Calculated properties

SevenNet-0 (machine-learned potential) predicts that intermetallic Ni5Au3 (#139) has an E_f of 0.14 eV atom⁻¹. HSE06@PBE predicts that InAlO3 (indium aluminum oxide) (#161) (biaxial ε∥ = -0.5%, (11-20) plane) has a calculated lowest direct band-gap energy E_dir of 4.053 eV. DFT (PBEsol) gives HfGeSi2O8 (I-4m2) (-3% biaxial strain in the (001) plane, other dimensions held) a ⟨dNN⟩ of 1.679 Å, a minimum first-shell distance around Hf of 1.990 Å and a longest Hf bond length in the first coordination shell of 2.252 Å. DFT (PBE) gives MgCdHg2Se4 (Pmm2) an average volume per atom of 29.5 Å³/atom. DFT (PBEsol) gives L12 Pt3Sc a DOS near EF (about ±0.2 eV) of 0.660 states/eV per atom, a mean Fermi velocity ⟨vF⟩ of 3.980 10⁵ m/s, an unscreened plasma energy averaged over polarisation directions of 4.874 eV and a ⟨ρλ⟩ (orientational average) of 10.28 10⁻¹⁶ Ω m². PET-MAD-S 1.6 (machine-learned potential) gives Os (P63/mmc) (at 2.5 GPa) an average volume per atom of 14.0 Å³/atom. Measurements on Os (P63/mmc) at ambient pressure find a volume of 13.98 Å³/atom (diffraction). DFT (PBE) gives GaN (gallium nitride) (#194) an energy difference ΔE with respect to the zincblende phase of 602.8 meV atom⁻¹. DFT (PBEsol) predicts that Hg2SeTe (#160) (at 1.5 GPa) has a minimum optical phonon frequency ω_min at the Γ point (imaginary modes negative) of 16.10 cm-1. DFT (PBEsol) gives MgZnSe2 (magnesium zinc selenide) (#156) (under uniaxial strain of +2.25% in the [0001] direction) a cell parameter a of 4.060 Å, a lattice parameter c of 6.862 Å, a ρ_calc of 4.197 g/cm3, a ⟨dNN⟩ of 2.485 Å, a minimum first-shell distance around Zn of 2.460 Å and a longest Zn bond length in the first coordination shell of 2.484 Å. GFN1-xTB (tight binding) gives WTi3C4 (tungsten titanium carbide) (#166) (biaxial ε∥ = -1%, (0001) plane) a strain energy of 3.091 meV atom⁻¹ and a mean biaxial stress (tension positive) of -5.222 GPa. DFT (PBEsol) predicts that PdNiSi2 (palladium nickel silicide) (#99) has a single-crystal elastic constant C13 of 135.5 GPa, a single-crystal elastic constant C33 of 334.0 GPa, a single-crystal elastic constant C44 of 101.2 GPa and a ν (Hill average) of 0.389. DFT (PBEsol) gives SiCO4 (P21) (-2.4% biaxial strain in the (001) plane) an average volume per atom of 9.5 Å³/atom. DFT (PBEsol) gives AsGa4P3 (#38) (remark: doubtful: it includes the strain energy of another functional's geometry) an E_f of -0.37 eV atom⁻¹. DFT (LDA) predicts that B5In3N8 (#156) has an average volume per atom of 11.0 Å³/atom. DFT (PBEsol) predicts that Al3Nb3As8 (P-6) has a calculated energy gap of 0.00 eV. DFT (r2SCAN) predicts that Fe3Cu3Sb2 (P-4m2) has a DOS near EF (about ±0.2 eV) of 0.434 states/eV per atom, a spin polarization near the Fermi level of -32.07 % and a maximum spin magnetic moment on a single atom of 2.995 Bohr magnetons. DFT (LDA) gives PdNiIn2 (P21/m) a DOS near EF (about ±0.2 eV) of 0.472 states/eV per atom. SevenNet-l3i5 (machine-learned potential) gives SeTe3Zn4 (#156) a modulus of rigidity (Hill average) of 19.25 GPa, an aggregate Young's modulus Y (VRH) of 50.72 GPa, a single-crystal elastic constant C11 of 72.57 GPa, a single-crystal elastic constant C12 of 37.80 GPa, a single-crystal elastic constant C13 of 27.07 GPa and a single-crystal elastic constant C33 of 88.16 GPa. DFT (PBE) predicts that double perovskite La2MgO6Ti has a calculated energy gap of 3.23 eV. DFT (r2SCAN) gives AgCuS (silver copper sulfide) (#63) (under uniaxial strain of +2.4% in the [100] direction) an average volume per atom of 18.3 Å³/atom. When unstrained AgCuS (Cmcm) is measured, the volume is 18.00 Å³/atom (diffraction). GW (G0W0@PBE) predicts that YSc2InN4 (P4mm) (-2.25% biaxial strain in the (001) plane, other dimensions held) has a calculated lowest direct band-gap energy E_dir of 1.162 eV. PBE+D3 gives BaSnO3 (barium tin oxide) (#74) (under uniaxial strain of +0.8% in the [001] direction) a calculated energy gap of 0.85 eV. In the lab, unstrained BaSnO3 (perovskite, Pm-3m) shows a band gap of 3.1 eV. SevenNet-0 (machine-learned potential) predicts that IrAg3N (iridium silver nitride) (#221) has a modulus of rigidity (Hill average) of 23.46 GPa, an aggregate Young's modulus Y (VRH) of 66.52 GPa, a single-crystal elastic constant C11 of 194.1 GPa, a single-crystal elastic constant C12 of 105.4 GPa, a single-crystal elastic constant C44 of 14.87 GPa and a ν (Hill average) of 0.418. DFT (PBE) gives Pb3Zr2TiO9 (Amm2) (-4.5% biaxial strain in the (100) plane, other dimensions held) (remark: doubtful) a hole conductivity effective mass (directional harmonic mean) of 0.619 mₑ.